DFT results

Within DFT (PBEsol), L12 AgPt3 is found to have a volume of 15.3 Å³ per atom. Experimentally, it has a volume of 14.83 Å³/atom (diffraction).

Ag2TeSO6 in Cm was studied in rev-vdW-DF2, where its volume equals 15.9 Å³ per atom.